Y$_3$C$_4$S (#139) by r2SCAN meta-GGA → computed E$_{gap}$ 0.00 eV
As$_2$O$_3$ (#160) by HSE06 hybrid DFT → computed E$_{gap}$ 4.45 eV [experimental value: As2O3 (monoclinic, P21/c): band gap 4.0 eV]
La2MoO6 (I-42m) by HSE06 hybrid DFT → computed E$_{gap}$ 5.01 eV [experimental value: band gap 3.65 eV (powder, absorption edge from reflection spectrum)]
NiFeW$_2$B$_2$ (#31), no spin by r2SCAN meta-GGA → computed E$_{gap}$ 0.00 eV
AgScTe2 (R-3m) by HSE06 hybrid DFT → computed E$_{gap}$ 1.03 eV
GaSe (C2/m) by DD-r2SCANH with spin-orbit coupling → computed E$_{gap}$ 2.88 eV [experimental value: GaSe (hexagonal layered, P-6m2): band gap 2.01 eV (300 K, photoluminescence)]
LuLaSeS$_2$ (#36) by an optimally tuned hybrid with spin-orbit coupling → computed E$_{gap}$ 1.74 eV
PdSe$_2$Br$_6$ (#2) by HSE06 hybrid DFT → computed E$_{gap}$ 2.18 eV
CrAgCs$_2$Cl$_6$ (#164) by r2SCAN+U → computed E$_{gap}$ 1.97 eV
ZnKP (#187) by HSE06 hybrid DFT → computed E$_{gap}$ 1.65 eV
NiCs$_2$H$_4$ (#139) by r2SCAN meta-GGA → computed E$_{gap}$ 1.37 eV
PbLu2Se4 (Cmcm) by HSE06+D3 → computed E$_{gap}$ 1.82 eV